(C3H6O)(Br2) (C2/c): theory against experiment

### Volume
| source | value | notes |
|---|---|---|
| r2SCAN+D4 | 13.26 Å³/atom | calculated |
| r2SCAN+rVV10 | 12.83 Å³/atom | calculated |
| lab | 13.71 Å³/atom | 110 K, diffraction |
| lab | 14.02 Å³/atom | 200 K, diffraction |
| lab | 13.68 Å³/atom | 110 K, diffraction |